Q: What does PET-OMAD-S (machine-learned potential) give for Cd3SSeTe in P3m1?
A: The mean atomic volume is 28.9 A^3/atom.

Task: estimate the PBEsol result for Zr2TiN3 in P21/m.
Answer: enthalpy of formation -1.92 eV atom⁻¹

Task: estimate the LDA result for Pb2Zr2Ni3O8 in I4/mmm.
Answer: DOS within ~0.4 eV of EF 0.294 states/eV per atom and highest spin moment of any atom 0.002 Bohr magnetons

Task: estimate the PBE result for Co6MnO8 in Fm-3m (remark: not the ground state).
Answer: enthalpy of formation -0.81 eV atom⁻¹

Task: estimate the MACE-MPA-0 (machine-learned potential) result for BaCaMg2O4 in P4/mmm.
Answer: Hill-averaged shear modulus GH 36.62 GPa, Hill-averaged Young's modulus 96.45 GPa, stiffness matrix element C11 197.4 GPa, stiffness matrix element C12 104.1 GPa, stiffness matrix element C13 23.90 GPa and stiffness matrix element C33 134.2 GPa

Q: What does GFN1-xTB (tight binding) give for Ge-IV?
A: The mean atomic volume is 22.6 A^3/atom.
When Ge (Fd-3m) is measured, the volume is 22.64 Å³/atom (298 K, diffraction).

Q: What does PBEsol give for CaPb2Zr3O9 in Amm2?
A: The me* is 0.62 m0.

Q: What does GFN1-xTB (tight binding) give for SnSi5Ge6 in Pm (+5.4% shear strain between [010] and [100])?
A: The energy difference ΔE with respect to the unstrained lattice is 7.976 meV atom⁻¹ and the shear stress is 1.975 GPa.

Q: What does PBE give for Ti in P6/mmm?
A: The unit-cell parameter a is 4.576 angstrom, the unit-cell edge length c is 2.829 angstrom, the crystal density is 4.648 g/cm3, the ⟨dNN⟩ is 2.704 angstrom, the minimum first-shell distance around Ti is 2.642 angstrom and the longest Ti bond length in the first coordination shell is 2.997 angstrom.
In experiments on Ti (P6/mmm), a = 4.62, c = 2.829 Å (300 K, X-ray diffraction). In experiments on Ti (hexagonal, P63/mmc), the density is 4.54 g/cm³.

Q: What does PBE give for HoFeGe in Pnma?
A: The unit-cell parameter a is 6.958 angstrom, the unit cell dimension b is 4.230 angstrom and the unit-cell edge length c is 7.283 angstrom.

Task: estimate the LDA result for CsSc3Au2Te6 in C2/m (-1.5% uniaxial strain along [010]).
Answer: longest Sc bond length in the first coordination shell 2.934 angstrom and mean transverse strain ε_trans 0.337 %

Task: estimate the revPBE result for MgPb2S2Se in Immm (-2.4% biaxial strain in the (001) plane).
Answer: calculated direct gap Eg,dir 1.107 eV

Q: What does PBEsol give for CsPbI3 in Amm2?
A: The enthalpy of formation is -1.19 eV atom⁻¹.
When CsPbI3 (Pnma) is measured, the formation enthalpy is -538.9 kJ/mol (solution calorimetry in DMSO).

Task: estimate the PBEsol result for KLiSnN2 in P-4m2 (+1% biaxial strain in the (100) plane).
Answer: calculated direct gap Eg,dir 0.640 eV

Task: estimate the rVV10 result for Ge2Y2Te5 in P-3m1.
Answer: enthalpy of formation -0.77 eV atom⁻¹

Q: What does PBEsol give for WMoO6 in P4cc?
A: The calculated energy band gap is 0.76 eV.

Task: estimate the PBEsol+D3(BJ) result for Pb2ZnO3 in C2/m (remark: doubtful: it includes the strain energy of another functional's geometry).
Answer: enthalpy of formation -1.08 eV atom⁻¹

Task: estimate the PBE+D3(BJ) result for ZrTe2 in P-3m1 (at 2 GPa) (remark: without LO-TO splitting).
Answer: top zone-centre optical mode 235 1/cm

Task: estimate the PET-OMat-S (machine-learned potential) result for WMoSe4 in P-3m1 (remark: doubtful: it includes the strain energy of another functional's geometry).
Answer: enthalpy of formation -0.60 eV atom⁻¹

Q: What does rev-vdW-DF2 give for BN in Fmm2 (at 4 GPa) (remark: without LO-TO splitting)?
A: The top zone-centre optical mode is 1361 1/cm.
In the lab, BN (hexagonal, P63/mmc) at ambient pressure shows a highest zone-centre phonon of 1370 cm⁻¹ (Lorentz oscillator parameters from literature infrared data).

Q: What does PBEsol give for CoNiB2 in P21/m (-1.6% uniaxial strain along [001])?
A: The longest Ni bond length in the first coordination shell is 2.165 angstrom and the mean transverse strain ε_trans is 0.487 %.

Q: What does rev-vdW-DF2 give for Ru2Br3I3 in Amm2 (+2.4% biaxial strain in the (100) plane)?
A: The DOS within ~0.2 eV of EF is 0.783 states/eV per atom.

Task: estimate the EAM (force field) result for L12 Ni3Pd in Pm-3m.
Answer: minimum optical phonon frequency ω_min at the Γ point (imaginary modes negative) 160.2 1/cm

Q: What does PBEsol+D3(BJ) give for Janus SnSSe in P3m1 (-0.5% biaxial strain in the (0001) plane)?
A: The me* is 0.27 m0.